Computed values

With r²SCAN, we obtain for InGaAl2Sb4 (P1) (Cm order with 54% unlike pairs) an energy per atom referenced to the Cm-ordered phase with 46% unlike pairs of 1.516 meV per atom.
Calculations on Fe3TeO6 (R3) (+1.5% uniaxial strain along [0001]) with SevenNet-0 (machine-learned potential) yield an E(ε) − E(0) of 0.815 meV per atom and a uniaxial normal stress (compression negative) of 1.507 GPa.
Calculations on KCdSb (P4/nmm) (-3% biaxial strain in the (001) plane) with GGA-PBE yield an E(ε) − E(0) of 11.26 meV per atom and an average in-plane stress (σ_xx + σ_yy)/2 (tensile > 0) of -1.519 GPa.
Calculations on MoWSe4 (P-6m2) ((0001) plane strained biaxially by +3%) with DFT-LDA yield an E(ε) − E(0) of 24.20 meV per atom and an average in-plane stress (σ_xx + σ_yy)/2 (tensile > 0) of 6.423 GPa.
With PET-OMat-S (machine-learned potential), we obtain for Ge5Si2C (P3m1) ((0001) plane strained biaxially by -0.5%) a mean atomic volume of 20 A^3/atom.
With DFT-LDA, we obtain for CuTi (P-6m2) a mean atomic volume of 13 A^3/atom. Experimentally, CuTi (P4/mmm) has a volume of 14.08 Å³/atom (diffraction).
With PET-OMat-S (machine-learned potential), we obtain for Al2AsSb (C222) (uniaxial [100] strain of -3%) an E(ε) − E(0) of 4.517 meV per atom and a uniaxial normal stress (compression negative) of -1.739 GPa.
With BLYP+D3, we obtain for ZnPbSeTe (Pmm2) a wavenumber of the lowest-lying optical phonon at the Brillouin zone centre (negative if imaginary) of -75.00 cm^-1.